Simulation summary

compound; symmetry; system; experiment; functional; result
tetragonal Ru₄BaB₄; P4₂/n; -; -; PBE; V/N 13.2 Å^3/atom
tetragonal Hg₂Na₃; P4₂/mnm; -; volume 28.31 Å³/atom (diffraction); PBE; V/N 28.9 Å^3/atom
trigonal GaSi₂Se; P3̄m1; -; -; PBE; computed lowest direct bandgap 1.13 eV
trigonal SnY₂C₆; P3̄m1; -; -; r²SCAN+rVV10; "density 4.79 g/cm³; cohesive energy (E_coh) 6.76 eV/atom; density of states at the Fermi energy 0.159 per eV per atom"
orthorhombic InSiI₅; Cmme; -; -; r²SCAN+rVV10; net spin moment 0.00 μB per atom
monoclinic Co₂ZnNa₂O₅; Cm; -; -; r2SCAN; "density 5.48 g/cm³; energy above the lowest-energy combination of other phases 129 meV atom⁻¹; cohesive energy (E_coh) 4.20 eV/atom"
Mg2CoH5; I4mm; gap: HSE06, wavelength: 589, thickness: 500; -; r²SCAN+rVV10 with independent particles and HSE06's gap, at long wavelengths; "zero-frequency IPA refractive index n(0) 2.45; static birefringence Δn (IPA) 0.305"
LiB2H7; Cc; -; -; PBE; V/N 10.0 Å^3/atom